Computed values

rhombohedral Bi2Se3 in R-3m by MS2 -> bulk modulus B 21 GPa; vs observed: bulk modulus 53 GPa (rhombohedral tetradymite, 300 K, high-pressure powder XRD)
face-centered tetragonal In by revTPSS -> bulk modulus B 47 GPa; vs observed: bulk modulus 42 GPa
L12 Zr3Al by r2SCAN+D3 -> bulk modulus B 105 GPa
Ca5(PO4)3F in #176 by r2SCAN+rVV10 -> bulk modulus B 100 GPa; vs observed: bulk modulus 94 GPa (apatite, powder, natural mineral, isotropic compact, extrapolated from high pressure to full density, ultrasonic wave propagation)
rock-salt MgO by LAK -> bulk modulus B 172 GPa; vs observed: bulk modulus 162.8 GPa (periclase, 298 K, adiabatic, Voigt-Reuss-Hill average)
berndtite (SnS2) in #164 by HSEsol, Reuss's bound, as under hydrostatic pressure -> bulk modulus B 9 GPa; vs observed: bulk modulus 29 GPa (berndtite, single crystal, linear P-V fit to 5 GPa, static compression)
H-phase Ti2AlC by r2SCAN+D4 -> bulk modulus B 149 GPa; vs observed: bulk modulus 139.6 GPa (polycrystal, 298 K, resonant ultrasound spectroscopy)
PtAs2 in #205 by HSEsol -> bulk modulus B 173 GPa; vs observed: bulk modulus 224 GPa (cubic pyrite, powder, synchrotron X-ray diffraction in diamond anvil cell)
rock-salt HfN by DFT (LDA) -> bulk modulus B 304 GPa; vs observed: bulk modulus 260 GPa
chalcopyrite CuGaS2 by vdW-DF3-opt2, under hydrostatic pressure -> bulk modulus B 81 GPa; vs observed: bulk modulus 96 GPa (gallite, isothermal, static compression)
α-As2Te3 by BEEF-vdW, Reuss's bound, as under hydrostatic pressure -> bulk modulus B 14 GPa; vs observed: bulk modulus 24 GPa (powder, high-pressure X-ray diffraction)
CuSe3Br in #53 by revPBE+D3 -> bulk modulus B 30 GPa